DFT results

| formula | space group | case | theory | remark | result | measured |
|---|---|---|---|---|---|---|
| α-N | Pa-3 | at 2 GPa | LDA | - | V/N 14.6 Å³/atom | - |
| GaAl2N3 | Cmc21 | - | HSE06 | - | theoretical minimum direct band gap 4.785 eV | GaAl2N3 (alloy, P63mc): band gap 4.87 eV (film, optical transmittance and reflectance) |
| Li3GdAs2 | P-3m1 | - | HSE06 | without LO-TO splitting | maximum zone-center phonon frequency (no LO-TO splitting) 441 cm⁻¹ | - |
| K2YBiSe2S2 | P2/m | - | HSE06 | - | ΔH_mix relative to K2YBiS4 (P2/m) and K2YBiSe4 (P2/m) 4.405 meV atom⁻¹ | - |